Calculated properties

formula & symmetry & system & theory & remark & result & measured \\
\hline
NaInSe2 & R-3m & +2.4% uniaxial strain along [1-100], other dimensions held & LDA & - & theoretical band gap Eg 0.79 eV & - \\
δ-MoN & #186 & - & LDA & - & volume per atom 9.7 Å^3/atom & volume = 10.01 Å³/atom (diffraction) \\
Al₄Be₅Fe₂ & #12 & under biaxial strain of -3.6% in the (001) plane & SevenNet-l3i5 (machine-learned potential) & - & total energy per atom referenced to zero strain 24.56 meV atom⁻¹; average in-plane stress (σxx + σyy)/2 (tensile > 0) -10.46 GPa & - \\
Ir₂TiZn & #225 & -2.4% equibiaxial strain in (111), other strain components zero & GGA-PBE & - & total energy per atom referenced to zero strain 30.37 meV atom⁻¹; average in-plane stress (σxx + σyy)/2 (tensile > 0) -15.01 GPa & - \\
AlMnPd₂ & #139 & - & LDA & not the ground state; doubtful: it includes the strain energy of another functional's geometry & enthalpy of formation -0.48 eV/atom & - \\
ordered In₀.₇₅Ga₀.₂₅Sb₀.₂₅P₀.₇₅ & #160 & -1.5% equibiaxial strain in (0001), other strain components zero & PET-OMAD-S (machine-learned potential) & - & total energy per atom referenced to zero strain 5.260 meV atom⁻¹; average in-plane stress (σxx + σyy)/2 (tensile > 0) -2.214 GPa & - \\
AlCd & #221 & - & GGA-PBE & doubtful & mean Fermi velocity ⟨vF⟩ 15.36 10⁵ m/s & - \\
theta-Al2Cu & I4/mcm & +3% biaxial strain in the (001) plane, other dimensions held & PET-OMat-S (machine-learned potential) & - & total energy per atom referenced to zero strain 16.84 meV atom⁻¹; average in-plane stress (σxx + σyy)/2 (tensile > 0) 5.660 GPa & - \\
ordered W₀.₅Mo₀.₅GeSi & #8 & - & GGA-PBE & - & unit cell dimension a 8.715 Å; unit cell dimension b 3.283 Å; lattice parameter c 12.74 Å; ρ 9.174 g cm⁻³; average nearest-neighbor distance 2.633 Å; β (conventional cell) 107.2 degrees & - \\
HfNbO₆Sr₂ & #123 & - & r²SCAN & - & enthalpy of formation -3.33 eV/atom & - \\
MoO₉W₂ & #65 & - & PET-OMAD-S (machine-learned potential) & without LO-TO splitting & highest-frequency Γ mode without LO–TO splitting 946 cm-1 & - \\
Ga₅InSb₆ & #8 & - & PET-MAD-S 1.6 (machine-learned potential) & - & lowest Γ-point phonon frequency excluding acoustic modes (imaginary reported as negative) 42.42 cm-1 & - \\